Simulation summary

Formula  Symmetry  Functional  Bulk modulus [GPa]  measured
orthorhombic titanium orthosilicate  Pmc2$_{1}$, no. 26  rigid-ion Morse (force field)  24  -
cubic Ga$_{4}$Sb$_{3}$P  P-43m, no. 215  MACE-MPA-0 (machine-learned potential)  53  -
Cu3Au-type Pt$_{3}$In  -  BLYP  167  -
trigonal V$_{6}$PN$_{2}$  P-31c, no. 163  PET-OMat-S (machine-learned potential)  223  -
monoclinic zinc tetraphosphide  P2$_{1}$/c, no. 14  DFT (LDA)  73  -
CSiO4  F-43m  DFT (LDA)  187  -
cubic perovskite strontium zirconium oxide  -  DFT-PBEsol  165  SrZrO3 (Pnma): bulk modulus 157 GPa (powder, quoted from McKnight et al. and Knight and Bull)
trigonal In$_{3}$PSb$_{2}$  P3m1, no. 156  PET-OMat-S (machine-learned potential)  41  -
beta-mercuric sulfide  F-43m, no. 216  DFT (LDA)  67  HgS (cinnabar, P3121): bulk modulus 19.4 GPa (powder, compressibility data)
rock-salt scandium monosulphide  -  DFT-PBEsol  112  -
Y2PN  P4/mmm  MACE-MPA-0 (machine-learned potential)  109  -
monoclinic Ta$_{2}$MoVC$_{4}$  C2/m, no. 12  MACE-MPA-0 (machine-learned potential)  344  -
tetragonal K$_{2}$BrI  P4/mmm, no. 123  DFT-PBE  12  -
trigonal NbAl$_{5}$  P-3m1, no. 164  DFT-PBEsol  96  -
monoclinic Hg$_{2}$Mn$_{3}$O$_{8}$  C2/m, no. 12  CHGNet 0.3.0 (machine-learned potential)  77  -
orthorhombic CuIrAl  Pmmm, no. 47  PET-OMat-S (machine-learned potential)  147  -